{"formula": "Au2AgCsSe2", "sg": "C2/m, No. 12", "case": "ordered C2/m structure with 33% unlike-atom pairs", "xc": "DFT (r2SCAN)", "mean atomic volume [Å³/atom]": 32.1}
{"formula": "ordered Cd2SnSe0.5Te2.5", "sg": "P3m1, No. 156", "xc": "MACE-MPA-0 (machine-learned potential)", "mean atomic volume [Å³/atom]": 29.3}
{"formula": "Sc2OS2", "sg": "P4/nmm", "xc": "HSE06+D3(BJ)", "mean atomic volume [Å³/atom]": 16.6}
{"formula": "Zn8S5Se2Te", "sg": "P3m1", "xc": "Stillinger-Weber (force field)", "mean atomic volume [Å³/atom]": 21.9}
{"formula": "AlYSi2", "sg": "P-3m1, No. 164", "xc": "DFT (r2SCAN)", "mean atomic volume [Å³/atom]": 19.7}
{"formula": "Ga4Cu2VZr", "sg": "P4mm, No. 99", "case": "uniaxially strained by -1.5% along [100]", "xc": "DFT (r2SCAN)", "mean atomic volume [Å³/atom]": 15.1}
{"formula": "CrZnSi4O10", "sg": "P4/ncc, No. 130", "xc": "DFT (PBEsol)", "mean atomic volume [Å³/atom]": 12.0}
{"formula": "matlockite-type bismuthyl bromide", "xc": "rev-vdW-DF2", "mean atomic volume [Å³/atom]": 21.2, "lab value": "volume = 20.64 Å³/atom (diffraction)"}